First-principles data

[r2SCAN meta-GGA] Hf2NpBa3O9 (P-3m1): hole effective mass in the ab plane = 14 m_e, m_h* (∥ c) = 40 m_e
[r²SCAN+rVV10] Ge3As2Te6 (R-3m): hole effective mass in the ab plane = 0.14 m_e, m_h* (∥ c) = 0.88 m_e
[r2SCAN meta-GGA] SrP2O6 (P21): m* of holes at 7° from the normal to (100) = 41 m_e, m_h* (7° from c) = 46 m_e
[r2SCAN meta-GGA] EuAg2NaF8 (I422): hole effective mass in the ab plane = 25 m_e, m_h* (∥ c) = 5.3 m_e
[r²SCAN+rVV10] AlCsP2Se2S5 (C2): hole mass along an axis tilted 2° from [101] = 0.57 m_e, hole effective mass along b = 0.85 m_e, hole mass along an axis tilted 17° from [10−1] = 6.9 m_e
[r²SCAN+rVV10] MnSr2BaSe4 (Cmcm): m_h* (∥ c) = 0.64 m_e, effective mass of holes in the a direction = 4.3 m_e, hole effective mass along b = 17 m_e
[r2SCAN meta-GGA] Na3AgF7 (Cm): hole effective mass along b = 37 m_e
[r²SCAN+rVV10] HgAgSI (Pmma): hole effective mass along b = 0.86 m_e, effective mass of holes in the a direction = 1.6 m_e, m_h* (∥ c) = 4.9 m_e
[r²SCAN+rVV10] C2H12Cl4N6Zn (P-1): hole effective mass along b = 0.95 m_e
[r²SCAN+rVV10] Na3NdPm2Te6 (C2/m): hole effective mass along b = 0.47 m_e, effective mass of holes in the a direction = 0.48 m_e, hole effective mass perpendicular to the ab plane = 1.5 m_e
[r2SCAN meta-GGA] NbTlB2O6 (Pna21): hole effective mass along b = 1.4 m_e, m_h* (∥ c) = 2.9 m_e, effective mass of holes in the a direction = 4.6 m_e
[r²SCAN+rVV10] C21H16NOP (P-1): hole mass along an axis tilted 14° from [11−1] = 7.2 m_e, effective hole mass along a direction 14° from the a axis = 8.8 m_e, hole mass along an axis tilted 14° from [011] = 18 m_e
[r²SCAN+U] U2O(PO4)2 (diuranium oxide phosphate) (Cmce): effective mass of holes in the a direction = 8.3 m_e
[r²SCAN+rVV10] CdRbAsCl6 (P312): hole effective mass in the ab plane = 35 m_e, m_h* (∥ c) = 12 m_e
[r²SCAN+rVV10] C12H12Br6N6Re (P-1): hole mass along an axis tilted 2° from [011] = 27 m_e
[r2SCAN meta-GGA] Ru2SbAs3 (Pm): hole mass along an axis tilted 7° from [10−1] = 0.28 m_e, hole effective mass along b = 0.54 m_e, hole effective mass along [101] = 0.60 m_e
[r²SCAN+rVV10] MoSe2 (molybdenum diselenide) (P-6m2): hole effective mass in the ab plane = 1.5 m_e, m_h* (∥ c) = 0.89 m_e; vs measured: MoSe2 (P63/mmc): hole mass = 0.6 m_e (monolayer, 80 K, micro-ARPES); MoSe2 (phase not stated): hole mass = 0.75 m_e (monolayer, spin-resolved, heavier of two spin-split valence bands)
[r²SCAN+U+rVV10] MnCdH2F8 (C2/m): effective mass of holes in the a direction = 3.1 m_e, hole effective mass along b = 3.3 m_e
[r²SCAN+rVV10] C14H10BrN3O3S (P-1): effective hole mass along a direction 7° from the a axis = 6.4 m_e, hole mass 8° off the (010) normal = 9.7 m_e
[r2SCAN meta-GGA] NbInF6 (R-3m): hole effective mass in the ab plane = 1.9 m_e, m_h* (∥ c) = 3.3 m_e
[r2SCAN meta-GGA] Np2FeKS4 (Cmcm): effective mass of holes in the a direction = 2.3 m_e
[r2SCAN meta-GGA] BaCdP2O7 (P-1): hole mass along an axis tilted 25° from [1−10] = 4.3 m_e, hole mass along an axis tilted 12° from [110] = 8.0 m_e, hole effective mass perpendicular to the ab plane = 40 m_e
[r2SCAN meta-GGA] Ti2O(PO4)2·2H2O (P-1): hole mass along an axis tilted 15° from [1−11] = 2.1 m_e, hole mass along an axis tilted 27° from [11−1] = 3.6 m_e, hole mass along an axis tilted 10° from [011] = 9.8 m_e
[r2SCAN meta-GGA] TaMgF6 (C2/m): hole effective mass along b = 12 m_e, m_h* (11° from c) = 14 m_e
[r²SCAN+U] MoSn2O6 (P42/mnm): hole effective mass in the ab plane = 4.0 m_e, m_h* (∥ c) = 39 m_e
[r²SCAN+U] VNiAsO6 (P-31c): hole effective mass in the ab plane = 4.5 m_e, m_h* (∥ c) = 2.9 m_e
[r²SCAN+U] Mn4Sr7O13 (P21/c): m_h* (∥ c) = 16 m_e
[r2SCAN meta-GGA] PuMnPbO6 (P-31c): hole effective mass in the ab plane = 12 m_e, m_h* (∥ c) = 11 m_e
[r²SCAN+rVV10] C11H5N3O4 (P-1): m_h* (18° from c) = 5.0 m_e, effective mass of holes at 14° to the b-axis = 13 m_e
[r2SCAN meta-GGA] BiLa2H3 (C2/m): effective hole mass along a direction 11° from the a axis = 0.41 m_e, m_h* (11° from c*) = 0.69 m_e, hole effective mass along b = 0.80 m_e
[r²SCAN+rVV10] KSnBi (P63mc): hole effective mass in the ab plane = 0.41 m_e, m_h* (∥ c) = 0.11 m_e
[r2SCAN meta-GGA] TbKRb2F6 (P21/c): hole effective mass along b = 31 m_e